| Formula | Symmetry | Case | Method | Remark | Result | experiment |
|---|---|---|---|---|---|---|
| Y6NiGe2 | No. 189 | - | r²SCAN | - | lattice constant a 7.855 Å; lattice constant c 4.230 Å; density 5.417 g/cm³; mean distance to the nearest neighbour 3.009 Å; shortest distance from Y to its first shell of neighbours 2.911 Å; longest distance from Y to its first shell of neighbours 3.486 Å | - |
| β-acetonitrile (C2H3N) | Cmc21 | at 1 GPa | PBEsol+D3(BJ) | - | hole mass (harmonic mean over directions) 1.403 m_e | - |
| vacancy-ordered double perovskite Cs2TeBr6 | No. 225 | uniaxially strained by +0.75% along [001] | r2SCAN0 | - | theoretical band gap 3.59 eV | unstrained Cs2TeBr6 (Fm-3m): optical gap 2.2 eV (optical) |
| Al7P4Sb3 | No. 146 | biaxially strained by -3% in the (11-20) plane | HSE06 | - | theoretical smallest direct gap 1.928 eV; hole mass (harmonic mean over directions) 0.368 m_e; energy relative to the unstrained cell 20.88 meV/atom; mean in-plane stress, positive in tension -4.737 GPa | - |
| BaSrPb2Se4 | No. 10 | - | PBEsol | without LO-TO splitting | top optical phonon 147 cm-1 | - |
| CoNi5Al2 | No. 139 | - | PET-OMat-S (machine-learned potential) | - | lowest optical phonon at the zone centre (negative if imaginary) 131.6 cm⁻¹ | - |
| TaIrCoZn | F-43m | - | rMS-RPBEl | - | energy of formation -0.42 eV/atom | - |
| Ag2Cu7 | No. 162 | - | SevenNet-l3i5 (machine-learned potential) | - | bulk modulus 133 GPa | - |